Calculated properties

r2SCAN+D3(BJ) run on NbOCl2Br (C2/m), at a pressure of 4 GPa finished: mean atomic volume = 20.8 A^3/atom
SG4 run on Ba3Lu2O7 (I4/mmm), at 6 GPa finished: mean atomic volume = 15.6 A^3/atom
rigid-ion Morse (force field) run on MgCaO2 (Pmmn) finished: mean atomic volume = 11.6 A^3/atom
LDA run on Pt (R-3m) finished: mean atomic volume = 14.8 A^3/atom; vs lab value: Pt (Fm-3m): volume 15.08 Å³/atom (diffraction)
TM run on BeCN2 (I-4m2), +3% biaxial strain in the (001) plane finished: mean atomic volume = 9.8 A^3/atom
PBEsol run on Cd2BaN2 (P-3m1) (remark: doubtful: it relaxed to a cell whose proportions differ from the given one's by over 8%) finished: mean atomic volume = 17.4 A^3/atom
r2SCAN run on BeLiAgGeS4 (I-4) finished: frequency of the lowest Γ-point optical mode (negative values denote imaginary frequencies) = 68.81 cm⁻¹
PBEsol run on ordered CdI1.5Cl1.5 (C2), (001) plane strained biaxially by +2% finished: mean atomic volume = 43.2 A^3/atom
PBEsol run on ZrSb2 (I4/mcm) (remark: without LO-TO splitting) finished: maximum zone-center phonon frequency (no LO-TO splitting) = 259 cm⁻¹
r2SCAN run on Rb4AlGa3Si2Ge2 (Imm2) finished: Al–neighbour distance averaged over the 3 closest atoms = 2.452 Å
r2SCAN run on ordered PbS0.2Se0.2Te0.6 (R3m) finished: mean atomic volume = 41.8 A^3/atom
r2SCAN run on ReTiSeTe3 (P3m1) (remark: doubtful) finished: largest single-site spin moment (m_max) = 0.443 Bohr magnetons
r2SCAN run on Au2GaSb (R3m) finished: electrical resistivity at 300 K = 17.3 μΩ cm
HSE06 run on post-aragonite SrCO3 (Pmmn) finished: formation enthalpy = -2.28 eV atom⁻¹; vs lab value: SrCO3 (strontianite, Pnma): formation enthalpy -1218 kJ/mol (298 K)
PBEsol run on Zn2CuNiPd2Ti2 (P-4m2) finished: C33 = 182.9 GPa, C44 = 80.86 GPa, isotropic Poisson ratio (VRH) = 0.391, isotropic aggregate V_P = 5.056 km s⁻¹, isotropic aggregate V_S = 2.143 km s⁻¹, Debye temperature (elastic) = 302.3 K
revM06 run on cubic Na3Sb, uniaxial [001] strain of -0.5% finished: computed minimum direct band gap = 2.676 eV, strain-induced change in total energy = 0.096 meV/atom, tension-positive uniaxial stress = -0.064 GPa; vs lab value: Na3Sb (hexagonal, Na3As type, P63/mmc): band gap 1.1 eV (n-type)